Simulation summary

Compound & Symmetry & Case & Method & Remark & V/N [Å3/atom] & observed \\
\hline
Si7C6Ge & No. 160 & at 4 GPa & DFT (LDA) & - & 11.4 & - \\
Ru6Ta5Ti & No. 10 & -3% biaxial strain in the (010) plane & MACE-MPA-0 (machine-learned potential) & - & 15.4 & - \\
Ga2NP & P3m1 & - & DFT (LDA) & - & 15.3 & - \\
AlTi3N4 & No. 166 & - & DFT-r2SCAN & - & 9.2 & - \\
2H-SnS2 & P-3m1 & -1.6% biaxial strain in the (0001) plane & PET-OMAD-S+D3(BJ) (machine-learned potential) & - & 20.7 & - \\
In2Al2PBi3 & No. 25 & -1.2% biaxial strain in the (010) plane & MACE-MPA-0 (machine-learned potential) & - & 32.0 & - \\
Li5F3Cl2 & No. 166 & at 3 GPa & DFT (LDA) & - & 10.3 & - \\
Fe2MnGe2 & No. 57 & - & DFT-PBE & - & 13.4 & - \\
NbZrN2 & No. 174 & - & DFT-PBEsol & - & 11.9 & - \\
Al4Ni3 & No. 12 & -2% uniaxial strain along [010] & MEAM (force field) & doubtful: it relaxed to a cell whose proportions differ from the given one's by over 8% & 13.9 & - \\
silica & No. 70 & - & DFT-PBEsol & - & 13.9 & SiO2 (P3221): volume 13.03 Å³/atom (diffraction) \\
RePtSb & F-43m & - & DFT-PBEsol & - & 19.4 & - \\
silicon-I & - & - & CHGNet 0.3.0 (machine-learned potential) & - & 20.4 & volume 20.02 Å³/atom (298 K, diffraction) \\
1T-tantalum disulfide & - & at 4 GPa & DFT (LDA) & - & 16.8 & TaS2 (Fmm2) at ambient pressure: volume 35.06 Å³/atom (diffraction) \\
NbNi3Li2O8 & No. 186 & -1.5% biaxial strain in the (0001) plane & DFT-PBE & - & 9.8 & - \\
PbSnSi6 & No. 111 & - & MACE-MPA-0 (machine-learned potential) & - & 24.5 & - \\
CuMgPCl & No. 25 & - & DFT-PBE & - & 22.8 & - \\
Zn5Mg3O8 & No. 156 & P3m1 order with 12% unlike pairs & DFT-PBEsol & - & 11.9 & - \\
AlBN2 & No. 156 & -2.4% biaxial strain in the (0001) plane & SevenNet-l3i5 (machine-learned potential) & - & 8.0 & - \\
AuBa2SbS4 & No. 47 & at 0.5 GPa & DFT-PBEsol & - & 27.3 & - \\
Pt2SbAs & P-6m2 & +1% biaxial strain in the (0001) plane & SevenNet-0 (machine-learned potential) & - & 20.1 & - \\
Si5C3Ge2 & No. 119 & +3% biaxial strain in the (001) plane & DFT-r2SCAN & - & 14.4 & - \\
w-boron nitride & - & +2% biaxial strain in the (0001) plane & DFT-r2SCAN & - & 6.1 & unstrained BN (F-43m): volume 5.91 Å³/atom (diffraction) \\
tantala & No. 139 & at 10 GPa & PET-OMAD-S+D3(BJ) (machine-learned potential) & - & 17.4 & Ta2O5 (Pmmm) at ambient pressure: volume 12.73 Å³/atom (diffraction) \\